{"formula": "Mg3PtAu2", "sg": "P4/mmm", "xc": "r²SCAN+SOC", "remark": "doubtful: it includes the strain energy of another functional's geometry", "ΔHf [eV/atom]": -0.69}
{"formula": "trigonal InCr2Cl6", "sg": "P-31m, No. 162", "xc": "r²SCAN+rVV10", "remark": "doubtful: it includes the strain energy of another functional's geometry", "ΔHf [eV/atom]": -1.37}
{"formula": "orthorhombic Zn2BaSb2", "sg": "Pnma, No. 62", "xc": "r2SCAN", "ΔHf [eV/atom]": -0.67}
{"formula": "tetragonal Ga7N2P5", "sg": "I-4m2, No. 119", "xc": "r²SCAN+rVV10", "ΔHf [eV/atom]": -0.39}
{"formula": "SrPdIn", "sg": "Pnma", "xc": "PBEsol", "ΔHf [eV/atom]": -0.66}
{"formula": "La4Zn2In", "sg": "R-3m", "xc": "HSE06", "remark": "doubtful: it includes the strain energy of another functional's geometry", "ΔHf [eV/atom]": -0.30}
{"formula": "monoclinic Zn5MgCd2Te8", "sg": "Cm, No. 8", "xc": "HSE06", "ΔHf [eV/atom]": -0.65}
{"formula": "Y3AuAl3Ge2", "sg": "P-62m", "xc": "r2SCAN", "ΔHf [eV/atom]": -0.81}
{"formula": "monoclinic Al3In3Se2Te4", "sg": "Cm, No. 8", "xc": "r²SCAN+D3(BJ)", "ΔHf [eV/atom]": -0.50}
{"formula": "rhombohedral TaHf2Se6", "sg": "R-3, No. 148", "xc": "r²SCAN+rVV10", "ΔHf [eV/atom]": -1.30}
{"formula": "HfTiRh6In4", "sg": "Amm2", "xc": "r²SCAN+rVV10", "remark": "doubtful: it includes the strain energy of another functional's geometry", "ΔHf [eV/atom]": -0.71}
{"formula": "hexagonal Zn2Ca2SiGe", "sg": "P-6m2, No. 187", "xc": "LDA", "remark": "doubtful: it includes the strain energy of another functional's geometry", "ΔHf [eV/atom]": -0.54}
{"formula": "K4InBrCl4", "sg": "Cm", "xc": "r2SCAN", "ΔHf [eV/atom]": -1.93}
{"formula": "orthorhombic WMoSe6", "sg": "Amm2, No. 38", "xc": "MACE-MPA-0 (machine-learned potential)", "remark": "doubtful: it includes the strain energy of another functional's geometry", "ΔHf [eV/atom]": 0.05}
{"formula": "Pd2AgGa", "sg": "P4/mmm", "xc": "r2SCAN", "ΔHf [eV/atom]": -0.46}
{"formula": "cubic AgV4Te8", "sg": "F-43m, No. 216", "xc": "MACE-MPA-0 (machine-learned potential)", "ΔHf [eV/atom]": -0.33}
{"formula": "orthorhombic Cr3Mn5W4Ge2Si2", "sg": "Fmm2, No. 42", "xc": "MACE-MPA-0 (machine-learned potential)", "ΔHf [eV/atom]": -0.08}
{"formula": "tetragonal Sr4Pd4Au4As4BiSb3", "sg": "I4mm, No. 107", "xc": "HSE06", "ΔHf [eV/atom]": -0.70}
{"formula": "cubic SnIrHf", "sg": "F-43m, No. 216", "xc": "HSE06", "remark": "doubtful: it includes the strain energy of another functional's geometry", "ΔHf [eV/atom]": -0.83}
{"formula": "trigonal SrBaLi2Sb2", "sg": "P-3m1, No. 164", "xc": "r2SCAN", "ΔHf [eV/atom]": -1.14}
{"formula": "TaNb2Ru3GeSi2", "sg": "Amm2", "xc": "AM05", "remark": "doubtful: it includes the strain energy of another functional's geometry", "ΔHf [eV/atom]": -0.59}
{"formula": "tetragonal Al3Mo5", "sg": "I4/mcm, No. 140", "xc": "r2SCAN", "ΔHf [eV/atom]": -0.16}
{"formula": "tetragonal Ir2TiScLa", "sg": "I-4m2, No. 119", "xc": "vdW-DF", "remark": "doubtful: it includes the strain energy of another functional's geometry", "ΔHf [eV/atom]": -0.88}
{"formula": "trigonal In3Ni2", "sg": "P-3m1, No. 164", "lab value": "formation enthalpy = -104 kJ/mol (at 298 K)", "xc": "PBEsol", "ΔHf [eV/atom]": -0.20}